{"formula": "RuZn7", "sg": "Fm-3m", "case": "-2% uniaxial deformation along [001]", "xc": "DFT (PBEsol)", "density of states within about 0.2 eV of the Fermi energy [states/eV per atom]": 0.476, "uniaxial tensile stress (negative in compression) [GPa]": -1.849}
{"formula": "Ag2HfS2Se", "sg": "C2/m", "case": "+1% uniaxial deformation along [010]", "xc": "DFT (PBEsol)", "conduction-band effective mass [m_e]": 0.38}
{"formula": "Y4ScP5", "sg": "I4/m", "xc": "r2SCAN meta-GGA", "density of states within about 0.2 eV of the Fermi energy [states/eV per atom]": 0.080}
{"formula": "Ca3TaTi2O9", "sg": "P-3m1", "xc": "MACE-MPA-0 (machine-learned potential)", "remark": "without LO-TO splitting", "top zone-centre optical mode [1/cm]": 793}
{"formula": "LiLa2NbO6", "sg": "P21/c", "xc": "r2SCAN meta-GGA", "cell volume per atom [A^3/atom]": 12.9}
{"formula": "As4Te3", "sg": "R-3m", "xc": "r2SCAN+D3(BJ)", "mass density [g cm⁻³]": 6.280, "average distance from each atom to its closest neighbor [angstrom]": 2.765, "lattice parameter a [angstrom]": 3.966, "cell parameter along the c axis [angstrom]": 79.47, "average distance from the As site to its first coordination shell [angstrom]": 2.785}
{"formula": "Na4AuI5", "sg": "R-3m", "xc": "mBJ", "conduction-band effective mass [m_e]": 0.98}
{"formula": "CrTi5MoN7", "sg": "R3m", "xc": "HSE06 hybrid DFT", "highest spin moment of any atom [μB]": 2.422}
{"formula": "IrWO4", "sg": "I41md", "case": "-1.6% uniaxial deformation along [100]", "xc": "r2SCAN meta-GGA", "cell volume per atom [A^3/atom]": 11.1}
{"formula": "Sr2IrH5", "sg": "I4mm", "xc": "r2SCAN meta-GGA", "calculated band-gap energy [eV]": 0.80}
{"formula": "Se", "sg": "R-3m", "case": "under 8 GPa", "xc": "PBEsol+D3(BJ)", "calculated band-gap energy [eV]": 0.00, "measured": "Se (grey selenium) at ambient pressure: band gap 1.8 eV (300 K)"}
{"formula": "W3GaC2", "sg": "P63/mmc", "xc": "DFT (PBEsol)", "formation energy per atom [eV per atom]": 0.09}
{"formula": "ScHfIrCo", "sg": "F-43m", "case": "-2% biaxial strain in the (110) plane", "xc": "MS-PBEl", "net magnetization [μB/atom]": 0.26}
{"formula": "Pb5HgS3Te3", "sg": "P3m1", "xc": "r2SCAN+rVV10", "direction-averaged hole mass m_h (harmonic mean) [m_e]": 0.585, "median of the optical transition energies [eV]": 2.418}
{"formula": "ordered MoPtSe2.5Te1.5", "sg": "Pm", "xc": "vdW-DF3-opt1", "calculated band-gap energy [eV]": 0.00}
{"formula": "MnFePd2Ni4", "sg": "P4/mmm", "case": "under biaxial strain of +1% in the (001) plane", "xc": "DFT (PBEsol)", "density of states within about 0.2 eV of the Fermi energy [states/eV per atom]": 0.704, "spin polarization near E_F [%]": -39.44, "highest spin moment of any atom [μB]": 3.447, "strain energy [meV atom⁻¹]": 1.656, "mean in-plane stress σ_∥ (positive = tensile) [GPa]": 2.410}
{"formula": "Rb2MnBr4", "sg": "I4/mmm", "xc": "DFT (PBEsol)", "remark": "not the ground state", "cell volume per atom [A^3/atom]": 33.4}
{"formula": "sphalerite-type CdSe", "xc": "Stillinger-Weber (force field)", "cell volume per atom [A^3/atom]": 27.7, "measured": "CdSe (P63mc): volume 28.05 Å³/atom (diffraction)"}
{"formula": "PbSn2Mg2Te5", "sg": "I4mm", "case": "+1% uniaxial strain along [110]", "xc": "HSE06 hybrid DFT", "lattice parameter a [angstrom]": 4.461, "cell parameter along the c axis [angstrom]": 30.85, "mass density [g cm⁻³]": 6.120, "average distance from each atom to its closest neighbor [angstrom]": 2.992, "smallest first-neighbour distance of lead [angstrom]": 3.139, "distance from lead to the furthest atom in its first coordination sphere [angstrom]": 3.233}
{"formula": "Rb2CoF6", "sg": "Fm-3m", "xc": "AM05", "density of states within about 0.2 eV of the Fermi energy [states/eV per atom]": 0.901, "spin polarization near E_F [%]": -100, "highest spin moment of any atom [μB]": 0.819}
{"formula": "HfNbMoS6", "sg": "R3", "xc": "r2SCAN+rVV10", "remark": "not the ground state", "net magnetization [μB/atom]": 0.31}
{"formula": "SrTiO3", "sg": "Imma", "xc": "r2SCAN meta-GGA", "remark": "doubtful", "direction-averaged hole mass m_h (harmonic mean) [m_e]": 1.282}
{"formula": "CdSnAs2", "sg": "Cm", "xc": "r2SCAN meta-GGA", "density of states within about 0.2 eV of the Fermi energy [states/eV per atom]": 0.139}
{"formula": "Mn3Fe2Co2", "sg": "Fmmm", "case": "+2.4% uniaxial strain along [001], other dimensions held", "xc": "DFT (PBEsol)", "density of states within about 0.2 eV of the Fermi energy [states/eV per atom]": 1.571, "spin polarization near E_F [%]": 12.72, "highest spin moment of any atom [μB]": 2.313, "strain energy [meV atom⁻¹]": 7.554, "uniaxial tensile stress (negative in compression) [GPa]": 9.190}
{"formula": "BaNi2Sb2", "sg": "I4/mmm", "xc": "BEEF-vdW", "density of states within about 0.2 eV of the Fermi energy [states/eV per atom]": 0.610}
{"formula": "Ni2CuSn", "sg": "P4/mmm", "case": "at the lattice parameters of Pd2CuSn", "xc": "DFT (PBEsol)", "density of states within about 0.2 eV of the Fermi energy [states/eV per atom]": 0.640, "average v_F [10⁵ m/s]": 4.143, "G_H [GPa]": 35.22, "modulus of elasticity (Hill average) [GPa]": 90.15, "elastic stiffness constant C11 [GPa]": 107.0, "elastic stiffness constant C12 [GPa]": 48.14}
{"formula": "ordered Hf0.5Zr0.5Zn2", "sg": "Immm", "xc": "r2SCAN meta-GGA", "lattice parameter a [angstrom]": 4.272, "unit-cell edge length b [angstrom]": 6.352, "cell parameter along the c axis [angstrom]": 7.401, "mass density [g cm⁻³]": 8.785, "average distance from each atom to its closest neighbor [angstrom]": 2.614}
{"formula": "MgTiO3", "sg": "P4mm", "xc": "DFT (PBEsol)", "minimum optical phonon frequency ω_min at the Γ point (imaginary modes negative) [1/cm]": 85.94, "relative permittivity ε_r (electronic contribution, averaged over directions)": 4.233, "directionally averaged long-wavelength refractive index": 2.058, "birefringence Δn (n_e − n_o)": -0.065, "measured": "MgTiO3 (geikielite (hexagonal), R-3): refractive index 2.19 (mean index)"}
{"formula": "BiAlPAs", "sg": "Pmm2", "xc": "r2SCAN meta-GGA", "formation energy per atom [eV per atom]": -0.08}
{"formula": "WAgCoCu", "sg": "F-43m", "xc": "DFT (PBEsol)", "minimum optical phonon frequency ω_min at the Γ point (imaginary modes negative) [1/cm]": 140.4}
{"formula": "PbSn4S5", "sg": "C2/m", "xc": "PET-OMat-S (machine-learned potential)", "remark": "without LO-TO splitting", "top zone-centre optical mode [1/cm]": 209}
{"formula": "C13H16Ru", "sg": "P-1", "case": "at 4 GPa", "xc": "r2SCAN+D3(BJ)", "minimum optical phonon frequency ω_min at the Γ point (imaginary modes negative) [1/cm]": 61.46}